Calculations on Ti2VCu (P42/mmc) with r2SCAN+SOC yield a V/N of 14.4 Å³ per atom.
Calculations on Mg₅S₄Te (I4̄m2) (-1% equibiaxial strain in (001)) with SG4 yield a V/N of 24.2 Å³ per atom.
Calculations on Mg₂NiO₃ (Immm) (-0.5% [100] uniaxial strain) with PBEsol+U yield a V/N of 9.0 Å³ per atom.
Calculations on Ti₂N₂O (I4/mmm) with MS1 yield a V/N of 14.3 Å³ per atom.
With r²SCAN, we obtain for RuCoPbO6 (P312) (at 8 GPa) a V/N of 10.7 Å³ per atom.
Calculations on InAlGa₂PSb₃ (Cm) with HSE yield a V/N of 28.1 Å³ per atom.
Calculations on SrV₂O₆ (C2/m) (+2.4% equibiaxial strain in (010)) with r²SCAN yield a V/N of 13.7 Å³ per atom. In experiments on unstrained SrV2O6 (Pnma), the volume is 12.49 Å³/atom (diffraction).
With r2SCAN+rVV10, we obtain for Mg2ZnCo2O5 (Imm2) a V/N of 11.7 Å³ per atom.
With MS-B86bl, we obtain for InSnAs (F4̄3m) a V/N of 28.5 Å³ per atom.
With GGA-PBEsol, we obtain for Cu₄ZnAl (C2/m) a V/N of 12.1 Å³ per atom.
With optB88-vdW, we obtain for LuCuO₂ (P6₃/mmc) (-1.5% equibiaxial strain in (101̄0)) a V/N of 14.6 Å³ per atom.
Calculations on AgLaPt (P4/nmm) with r²SCAN yield a V/N of 22.7 Å³ per atom.
Calculations on Mg₃Hg₅S₆Se₂ (P3m1) with GGA-PBEsol yield a V/N of 25.2 Å³ per atom.
Calculations on RbLiTeF₆ (P312) with WC yield a V/N of 17.7 Å³ per atom.
With PET-OMat-S (machine-learned potential), we obtain for Sr₂MgS₃ (P3̄m1) a V/N of 24.3 Å³ per atom.
Calculations on MgZn₃Se₄ (P3m1) with BLYP yield a V/N of 25.8 Å³ per atom.